Computed values

Fe3Pt [Immm, #71] | DFT-PBEsol | mean density of states in a window of roughly ±0.2 eV centred on E_F 0.787 states/eV per atom | mean Fermi velocity ⟨v_F⟩ 3.361 10⁵ m/s | spin polarization near E_F -50.61 % | maximum atom-resolved spin moment 2.683 μ_B | element-resolved orbital moment for the most magnetic element 0.052 μ_B [measured: Fe3Pt (Cu3Au type, Pm-3m): ordered moment = 2.7 μB (for Fe, 4.2 K, atomically ordered)]
HfNi4S4 [I-42m, #121] | r2SCAN+rVV10 | mean density of states in a window of roughly ±0.2 eV centred on E_F 0.813 states/eV per atom
AuZnGa2 [Cmcm, #63] | DFT-PBEsol | bulk modulus 90 GPa
chrysene (C18H12) | GW (G0W0 from r2SCAN) | theoretical energy gap 4.15 eV [measured: optical gap = 3.3 eV (20 K, transmission EELS)]
LiZnBN2 [I-4m2, #119] | AM05+U | bulk modulus 98 GPa
Hf4C2AsS [P-6m2, #187] | DFT (LDA) | mean density of states in a window of roughly ±0.2 eV centred on E_F 0.347 states/eV per atom
Pt7Ni5 [Pmm2, #25], biaxially strained by +2% in the (010) plane | DFT-PBEsol | net spin moment 0.46 Bohr magnetons per atom
C4H8N10O8 [P-1, #2] | r2SCAN+D3(BJ) | longest O–X distance (X = first-shell neighbor) 1.347 Å
BaAuP [P-6m2] | HLE17 | theoretical energy gap 0.00 eV
iridium diboride [Pmmn, #59] | PET-OMat-S (machine-learned potential) | min. optical phonon freq. at Γ (imag. as negative) 76.76 cm^-1
C2N4O4Te3 [C2/c], at 6 GPa | rVV10 (remark: doubtful: the cell isn't fully relaxed) | cell volume per atom 14.2 Å^3/atom
niobium diselenide [P6_3/mmc, #194] | GFN1-xTB (tight binding) | cell volume per atom 17.4 Å^3/atom [measured: NbSe2 (P-6m2): volume = 21.56 Å³/atom (diffraction)]
Cd2Sn2STe3 [Pmmm, #47] | AM05 | mean density of states in a window of roughly ±0.2 eV centred on E_F 0.224 states/eV per atom
BaMn4O7 [P6_3/m, #176] | DFT-r2SCAN (remark: not the ground state) | density ρ 4.906 g/cc | mean distance to the closest neighbouring atom 2.010 Å | length of lattice vector a 5.094 Å | c-axis length 14.13 Å | average distance from the Mn site to the atoms in its nearest-neighbour shell 1.946 Å
CdAsP [C2], at 1.5 GPa | DFT-PBEsol | cell volume per atom 20.0 Å^3/atom
WTiSSe2Te [P3m1, #156] | rev-vdW-DF2 | cell volume per atom 21.6 Å^3/atom
Bi-IV [Cmce] | DFT-HSE06 | cell volume per atom 31.6 Å^3/atom [measured: Bi (R-3m): volume = 35.38 Å³/atom (diffraction)]
ruthenium oxide [P4_2/mnm, #136], biaxially strained by +0.5% in the (110) plane | AM05 | cell volume per atom 10.3 Å^3/atom [measured: unstrained RuO2 (P42/mnm): volume = 10.45 Å³/atom (diffraction)]
ordered CuS0.5Te0.5 [I-42d, #122] | DFT-PBEsol | min. optical phonon freq. at Γ (imag. as negative) 57.03 cm^-1
Hf3Fe [Cmcm, #63], biaxially strained by +1% in the (001) plane | DFT-r2SCAN | cell volume per atom 19.2 Å^3/atom
MgHg2Pb2Se5 [I-4m2, #119] | DFT-HSE06 | cell volume per atom 32.6 Å^3/atom
LiRuSe3 [R-3, #148] | DFT-r2SCAN | cell volume per atom 19.8 Å^3/atom
LaAu2PdGa2 [P-3m1, #164] | DFT-r2SCAN | cell volume per atom 20.0 Å^3/atom
MnFeCo3Ni3 [Cccm] | MEAM (force field) | bulk modulus 199 GPa